First-principles data

Compound; Symmetry; System; expt.; Method; Remark; Computed energy gap [eV]
rhombohedral PbSiS₃; R3c; -; -; PBE0@PBE; -; 2.76
CaI2; Pnnm; (001) surface, 9.1 Å film; bulk CaI2 (P-3m1): band gap = 6.0 eV; HSE06@PBE; -; 4.79
tetragonal WNi(101); P4/mmm; 10.8 Å thick layer; -; PW91; -; 0.00
AgCuClBr; P3m1; -; -; DFT (PBEsol); -; 0.31
rhombohedral ordered GaP₀.₆As₀.₄(11-20); R3m; 4.0 Å thick layer; bulk GaP0.6As0.4 (alloy, F-43m): band gap = 2.1 eV (300 K); PBE0; -; 3.15
wurtzite indium nitride(10-10); -; 9.2 Å thick layer; bulk InN (wurtzite, P63mc): band gap = 0.7 eV (298 K, approximate); HSEsol; -; 0.97
orthorhombic ordered HfSn₀.₅Si₀.₅O₄; Pmm2; -; -; RPBE; -; 3.45
BN (boron nitride); -; (10-10)-oriented slab, around 9 angstroms thick, outermost boron swapped out for indium; -; DFT (PBEsol); doubtful: the gap is so narrow that the bands may be crossed or inverted; 0.03
Ta2PdS6; C2/m; -; Ta2PdS6 (C2/m): band gap = 0.82 eV (nanostructure, 3 layers); DFT (r2SCAN); -; 0.00
tetragonal SnSi₂Ge₃; I-4m2; -; -; GLLB-SC; -; 0.46
orthorhombic ordered In₀.₅Ga₀.₅P; Amm2; -; In0.5Ga0.5P (alloy, F-43m): band gap = 1.9 eV (295 K); DFT-LDA; -; 0.91
cubic Mg₃Sc(111); Pm-3m; 10.3 Å thick layer; -; DFT (PBEsol); -; 0.00
trigonal Ga₂BAs₃(11-20); P3m1; 3.9 Å thick layer; -; DFT (r2SCAN); -; 1.94
rhombohedral ScGaO₃; R3c; -; -; DFT (PBE); -; 3.57
orthorhombic PdNi₃(100); Pmmn; 6.2 Å thick layer; -; DFT-LDA; -; 0.00
simple cubic Bi; Pm-3m; -; Bi (phase not stated): band gap = 0.8 eV (monolayer, planar honeycomb bonded to SiC(0001), topologically nontrivial gap); DFT (PBEsol); -; 0.00
rocksalt aluminum nitride(110); -; 7.2 Å thick layer; bulk AlN (hexagonal, P63mc): band gap = 5.9 eV (293 K); hybrid DFT (HSE06); -; 1.91
rhombohedral BiInSe₃; R3m; -; BiInSe3 (alloy, R-3m): band gap = 0.85 eV (film, optical); HSE06@PBE; -; 0.85
diamond-cubic germanium; -; -; -; DFT (r2SCAN); -; 0.35
orthorhombic TiWSi₄(110); F222; 4.0 Å thick layer; -; vdW-DF2; -; 0.00
orthorhombic MgFeF₄(100); Cmmm; 6.7 Å thick layer; -; DFT (r2SCAN); -; 0.99
monoclinic AgAl₅(100); C2/m; 21.2 Å thick layer; -; DFT (PBEsol); -; 0.00
rhombohedral Y₂O₃ (yttrium oxide); R-3c; (0001)-oriented surface, 10.1 Å thick layer; bulk Y2O3 (Ia-3): band gap = 5.6 eV (approximate value); DFT-LDA; -; 2.52
Pb3Sn2S4Se; R3m; -; -; DFT (PBE); doubtful: the gap is so narrow that the bands may be crossed or inverted; 0.11
HfSnTe3S; Pm; -; -; r2SCAN+rVV10; -; 0.00
monoclinic GaAl₅P₂As₄(010); Cm; 18.0 Å thick layer; -; RPBE; -; 1.05
wolframite indium tantalate(001); P2/c; 7.8 Å thick layer; -; r2SCAN+rVV10; -; 3.21
beta-gallium oxide; C2/m; -; band gap = 4.8 eV (approximate); HSE06@PBE; -; 4.31
monoclinic ordered Sc₁.₅In₁.₅YN₄; Pm; -; -; DFT (r2SCAN); -; 1.29
orthorhombic TiIrO₄(100); Cmmm; 6.4 Å thick layer; -; DFT (PBE); -; 0.00
L10 PdNi(110); -; 9.4 Å thick layer; -; r2SCAN+rVV10; -; 0.00
orthorhombic AgCoGaO₃; Pmn2₁; -; -; DFT (PBE); -; 0.00